DFT results

7 µm of 4H-GaN, doped to 1e16 cm⁻³
functional: Quantum ESPRESSO (PBE)
breakdown voltage VB: 922 V
log10(J_tunnel) at VBR: -0.0312 A/cm²
field at which the electron ionization coefficient α equals 10⁴ cm⁻¹: 2.41 MV/cm
Eth for impact ionization by holes: 2.88 eV

Be3N2 [Ia-3]
functional: DFT-r2SCAN
ρ: 2.74 g/cc
signed distance to the hull of all other phases (positive above): -1212 meV/atom
energy of cohesion: 5.41 eV atom⁻¹
experimental value: density 2.71 g/cm³ (cubic)

NaAlC [P4/nmm]
functional: DFT-r2SCAN
magnetic moment per atom: 0.0 μ_B/atom

Zr5Ga4 [P63/mcm]
functional: DFT-r2SCAN
formation energy: -0.6 eV atom⁻¹

tetragonal niobium oxyphosphate, (001) surface plane
functional: r²SCAN+rVV10
surface energy σ: 0.6 J m⁻²

Rh7Ga8 [R-3m]
functional: DFT-r2SCAN
ρ: 9.99 g/cc
signed distance to the hull of all other phases (positive above): 2 meV/atom
energy of cohesion: 4.74 eV atom⁻¹
total DOS at the Fermi energy: 0.19 per eV per atom

Mg2ZnF6 [P42/mnm]
functional: DFT-r2SCAN
atomic volume: 11 Å³ per atom

Ba3Sc2O5Se [P4/mmm]
functional: an optimally tuned hybrid (PBE-based)
tuned short-range Fock exchange fraction α: 36.4 %
spread of the Wannier function used for tuning: 3.03 Å²

PbZr3Si4O16 [I-42d]
functional: r²SCAN+rVV10
formation energy: -3.1 eV atom⁻¹

Na5ICl4 [I4/m]
functional: DFT-r2SCAN
atomic volume: 25 Å³ per atom

SrPtBe [P2_13], (100) surface plane
functional: r²SCAN+rVV10
surface energy σ: 1.0 J m⁻²

FeCoSi2 [P2_1]
functional: DFT-r2SCAN
maximum local moment m_max: 0.74 Bohr magnetons
Js: 0.28 T
magnitude of the spin polarization at the Fermi level: 43 %
energetic preference for ferromagnetism over the lowest-lying alternative ordering: 24 meV per magnetic atom

4H-SiC, doped with 10^19.4 cm⁻³ Al, grown at 2200 °C with anion share 0.9 and 10^−1 bar of hydrogen
functional: HSE06 defect energies in mass action
remark: hydrogen from H2 or its compound with the anion, whichever gives it the lower chemical potential; in holes, at the solubility limit
log10 of the maximum achievable doping in cm⁻³: 19.35

InOF [R-3m]
functional: r²SCAN+rVV10
atomic volume: 13 Å³ per atom
experimental value: InOF (Fddd): volume 12.48 Å³/atom (diffraction)

ScIr3B2 [P6/mmm]
functional: DFT-r2SCAN
ρ: 13.85 g/cc
signed distance to the hull of all other phases (positive above): 60 meV/atom
energy of cohesion: 6.96 eV atom⁻¹
total DOS at the Fermi energy: 0.14 per eV per atom

zinc-blende ZnS [F-43m]
functional: DFT-r2SCAN
calculated minimum direct band gap: 2.70 eV
experimental value: band gap 3.6 eV (sphalerite, at Γ)

hole in corundum Al2O3
functional: VASP (tuned hybrid, single points)
EST: 0.780 eV
hopping barrier: 0.298 eV
optical depth of the trap: 2.79 eV

0.5 µm, 1×10¹⁵ cm⁻³ doped Ga4As3P layer
functional: golden-rule ionisation rates on PBE orbitals with energies matched to HSE06
electron threshold energy for impact ionization: 3.24 eV

YNiGa2 [Cmcm], (010) surface plane
functional: DFT-r2SCAN
NH3 dissociation barrier starting from the gas-phase molecule at the r2SCAN level: 0.00 eV
activation barrier Ea for NH3(ads) dissociation calculated with the r2SCAN functional: 0.82 eV
transition-state energy ETS for dissociative adsorption of NH3 (r²SCAN): -0.20 eV
molecular NH3 adsorption energy (DFT, r2SCAN): -1.03 eV
EFS(NH3 dissociation, adjacent fragments, r²SCAN): -1.42 eV

RbI2 [P4/mmm]
functional: DFT-HSE06
calculated energy gap: 2.2 eV

BaLaRh2Si2 [Pmma]
functional: r²SCAN+rVV10
atomic volume: 25 Å³ per atom

CaMgS2 [Fd-3m]
functional: DFT-r2SCAN
atomic volume: 20 Å³ per atom

CsTh2Te6 [Amm2]
functional: DFT-PBE
formation energy: -1.1 eV atom⁻¹

Ni3ZnC [Pm-3m]
functional: r²SCAN+rVV10
ρ: 8.17 g/cc
energy of cohesion: 4.87 eV atom⁻¹
total DOS at the Fermi energy: 0.89 per eV per atom

Ca5Si3 [I4/mcm]
functional: DFT-r2SCAN
calculated energy gap: 0.0 eV

CsMgH3 [R-3m]
functional: DFT-HSE06
calculated energy gap: 3.7 eV

KAs4O6Cl [P6/mmm]
functional: r²SCAN+rVV10
formation energy: -1.5 eV atom⁻¹

YBi2TcO8 [C2/m]
functional: DFT-r2SCAN
calculated minimum direct band gap: 2.09 eV

LiBe4AlN4 [P2_1/m]
functional: DFT-r2SCAN
magnetic moment per atom: 0.0 μ_B/atom

Nd4HfTi3O14 [R-3m], (10-14) surface plane
functional: DFT-r2SCAN
surface energy σ: 1.2 J m⁻²

LaRu3C [Pm-3m], (111) surface plane
functional: RPBE
nitrogen adsorption energy calculated with the RPBE functional: -1.46 eV

palmierite-type strontium phosphate
functional: r²SCAN+rVV10
formation energy: -3.2 eV atom⁻¹
experimental value: formation enthalpy -3.293 eV/atom (298 K)